Crystal, Symmetry, System, Method, Remark, Volume per atom [Å3/atom], experimental value
Mg2LiPd3In2, P-4m2, -, MACE-MPA-0 (machine-learned potential), -, 17, -
Sc3InAl2N6, P3m1, at 8 GPa, PET-OMAD-S (machine-learned potential), -, 10, -
LiBiNb2O6, "P4/mmm, No. 123", -, r2SCAN meta-GGA, -, 13, -
RuIr3O8, "Cmmm, No. 65", -, DFT (PBE), -, 11, -
FePtNi2, "P-6m2, No. 187", [1-100] axis strained uniaxially by -1.2%, MACE-MPA-0 (machine-learned potential), -, 13, -
WSSe, "P-6m2, No. 187", "5% unlike-species pairs, P-6m2 ordering", GFN1-xTB (tight binding), -, 18, -
Ca2FeGe2O7, P-421m, -, PBE+U, -, 14, -
In3AlN4, "R3m, No. 160", -, GFN1-xTB (tight binding), -, 16, -
RuCo3PdSi10, Cm, at 12 GPa, DFT (PBEsol), -, 13, -
ScVC2, "R-3m, No. 166", (0001) in-plane biaxial strain of +0.75%, DFT-LDA, -, 10, -
InGaAsSb, "Pmm2, No. 25", -, PET-OMat-S (machine-learned potential), -, 30, -
In2BAsSb2, Pm, -, r2SCAN meta-GGA, -, 27, -
hcp Ti, -, -, DFT (PBE), -, 17, volume 17.64 Å³/atom (diffraction)
wurtzite GaN, "P63mc, No. 186", -, DFT-LDA, -, 11, volume 11.52 Å³/atom (diffraction)
Sb2S3, "C2/m, No. 12", -, DFT-LDA, -, 23, Sb2S3 (Pnma): volume 24.36 Å³/atom (diffraction)
CrWO2, "P-6, No. 174", -, DFT (PBE), -, 11, -
LuY2Ni2, "Pnnm, No. 58", -, DFT (PBE), -, 22, -
Ti2Ni, "Fd-3m, No. 227", external pressure of 6 GPa, MEAM (force field), -, 14, Ti2Ni (Fd-3m) at ambient pressure: volume 14.94 Å³/atom (diffraction)
ZrVSiGe, "Pmm2, No. 25", (001) in-plane biaxial strain of +2.4%, vdW-DF-cx, -, 16, -
21R-SiC, -, [0001] axis strained uniaxially by +1.5%, DFT (PBE), -, 11, unstrained SiC (P3m1): volume 10.34 Å³/atom (diffraction)
TaMoP2Cl2, "P-6m2, No. 187", external pressure of 1 GPa, vdW-DF, -, 19, -
In2AsSb, "P-4m2, No. 115", (100) in-plane biaxial strain of -2.25%, r2SCAN meta-GGA, -, 31, -
SiGe5, "I-4m2, No. 119", -, PET-OMAD-S (machine-learned potential), -, 22, -
Ti3Co3GeSi2, "P-62m, No. 189", -, DFT (PBEsol), -, 13, -
Ta2AuLi, Pmmm, -, MACE-MPA-0 (machine-learned potential), -, 16, -
TiSnSe4, "P2/m, No. 10", -, PBE+D3(BJ), -, 23, -
IrPt2NiSi2, "R-3m, No. 166", -, DFT-LDA, -, 14, -
InGa5P6, "Cm, No. 8", (001) in-plane biaxial strain of -1.5%, PET-OMat-S+D3(BJ) (machine-learned potential), -, 21, -
Mn6O, "P-31m, No. 162", [0001] axis strained uniaxially by +0.5%, CHGNet 0.3.0 (machine-learned potential), doubtful: it relaxed to a cell whose proportions differ from the given one's by over 8%, 10, -
LaScO3, "P3m1, No. 156", external pressure of 4 GPa, SevenNet-l3i5+D3(BJ) (machine-learned potential), -, 13, LaScO3 (Pnma) at ambient pressure: volume 13.31 Å³/atom (diffraction)
Hg4SSe3, "Cm, No. 8", -, Stillinger-Weber (force field), -, 27, -
Pb2CoTeO6, P21/c, -, PBE+U, -, 13, Pb2CoTeO6 (Fm-3m): volume 12.82 Å³/atom (diffraction)